GaAlO3 (R3m), +1% biaxial strain in the (0001) plane / PBE+D4 / calculated smallest valence-to-conduction band gap at the same k-point: 2.446 eV; vs lab value: GaAlO3 (alloy, R-3c): band gap 6.45 eV (film, XPS energy-loss onset)
SnSi6Ge7 (R3), +1.6% biaxial strain in the (0001) plane / rVV10 / calculated smallest valence-to-conduction band gap at the same k-point: 0.674 eV
Zn5S3Se2 (Cm) / PBE / calculated smallest valence-to-conduction band gap at the same k-point: 1.544 eV
ZrTiO4 (I-4m2), -3% biaxial strain in the (001) plane / GW (G₀W₀@PBE) / calculated smallest valence-to-conduction band gap at the same k-point: 4.498 eV; vs lab value: unstrained ZrTiO4 (alloy, Pbcn): band gap 3.65 eV (diffuse reflectance at room temperature)